Simulation summary

Task: estimate the PBEsol result for orthorhombic NiGe in Pnma (+1% biaxial strain in the (001) plane).
Answer: lattice constant a 5.374 Å, lattice constant b 3.473 Å, lattice constant c 5.669 Å, density 8.243 g/cm³, mean distance to the nearest neighbour 2.330 Å and shortest distance from Ni to its first shell of neighbours 2.330 Å
In the lab, NiGe (Pnma) shows a = 5.381, b = 3.428, c = 5.811 Å (on the paper's own axes).